{"formula": "orthorhombic nickel monogermanide", "sg": "Pnma", "xc": "PBEsol", "lattice constant a [Å]": 5.316, "lattice constant b [Å]": 3.437, "lattice constant c [Å]": 5.731, "density [g/cm³]": 8.329, "mean distance to the nearest neighbour [Å]": 2.322, "shortest distance between two atoms [Å]": 2.322, "lab value": "a = 5.381, b = 3.428, c = 5.811 Å (diffraction, on the paper's own axes)"}
{"formula": "Al3GaP3As", "sg": "P1", "xc": "r²SCAN", "lattice constant a [Å]": 3.895, "lattice constant b [Å]": 6.750, "lattice constant c [Å]": 7.500, "density [g/cm³]": 3.139, "mean distance to the nearest neighbour [Å]": 2.379, "mean distance from Al to its 4 nearest neighbours [Å]": 2.390}